Hf2TiN3 in C2/m, -2% uniaxial strain along [001] by GGA-PBEsol => volume per atom 10.6 A^3/atom
MnGaS₂I in #10 by PET-OMat-S (machine-learned potential) => volume per atom 25.2 A^3/atom
tetragonal BaTiO₃ in #99 by GGA-PBEsol => volume per atom 12.7 A^3/atom [experiment: volume = 12.86 Å³/atom (diffraction)]
α-LiAlO₂, -0.5% uniaxial strain along [0001] by PET-OMat-S+D3(BJ) (machine-learned potential) => volume per atom 7.9 A^3/atom [experiment: unstrained LiAlO2 (P41212): volume = 10.52 Å³/atom (diffraction)]
Cd₅Hg₃S₇Se in #160 by GGA-PBE => volume per atom 26.9 A^3/atom
Fe2PtNi in Cmmm, -1% biaxial strain in the (010) plane by MACE-MPA-0 (machine-learned potential) => volume per atom 12.8 A^3/atom
Hf₃ZrO₈ (hafnium zirconium oxide) in #1, P1 order with 50% unlike pairs by GGA-PBEsol => volume per atom 11.4 A^3/atom
Cu, +1.6% uniaxial strain along [111] by DFT-LDA => volume per atom 11.0 A^3/atom [experiment: unstrained Cu (Fm-3m): volume = 11.81 Å³/atom (diffraction)]
Nb₂CN in #156 by GGA-PBE => volume per atom 13.7 A^3/atom
B2 ScAg in #221 by DFT-LDA => volume per atom 18.7 A^3/atom [experiment: volume = 19.86 Å³/atom (diffraction)]
B1 AgCl, +1.6% biaxial strain in the (111) plane by r²SCAN => volume per atom 21.4 A^3/atom [experiment: unstrained AgCl (Fm-3m): volume = 21.33 Å³/atom (diffraction)]
IrNiGeSi in #6, -0.75% biaxial strain in the (001) plane by GGA-PBEsol => volume per atom 13.6 A^3/atom
CoP₂O₆ in #15 by MACE-MPA-0 (machine-learned potential) => volume per atom 12.0 A^3/atom
Rb₂K₂Se₃S₃ in #8 by GGA-PBE => volume per atom 32.3 A^3/atom
InAl5N6 in P3m1, -2.4% biaxial strain in the (0001) plane by DFT-LDA => volume per atom 10.6 A^3/atom
Si₄GeSn₃ in #8, +2.4% biaxial strain in the (001) plane by GGA-PBE => volume per atom 26.9 A^3/atom
Li₂H₂SbCl in #6, at 7.5 GPa by GGA-PBEsol => volume per atom 12.5 A^3/atom
GeC in #156 by GFN1-xTB (tight binding) => volume per atom 12.4 A^3/atom
Ga₃Al₅N₈ (gallium aluminum nitride) in #8, -1% biaxial strain in the (001) plane by MACE-MPA-0 (machine-learned potential) => volume per atom 10.9 A^3/atom
Pt₃Cd₃SnSb (platinum cadmium tin antimonide) in #6 by PET-OMat-S (machine-learned potential) => volume per atom 21.2 A^3/atom
Mg2Cd4HgSe7 in R3m by PET-MAD-S 1.6 (machine-learned potential) => volume per atom 28.2 A^3/atom
HfZr2NbO8 in Cm by WC => volume per atom 13.9 A^3/atom
In2Ga3SbAs4 in R3m by r²SCAN => volume per atom 26.3 A^3/atom
GaInBN3 in Amm2 by rVV10 => volume per atom 13.1 A^3/atom